Crystal	Theory	Enthalpy of formation [eV atom⁻¹]	lab value
wurtzite cadmium selenide	PET-OMat (a learned potential that was trained on PBE), at its own relaxed structure and not DFT's	-0.62	formation enthalpy -144 kJ/mol (at 298 K, from vapour pressures and emf measurements)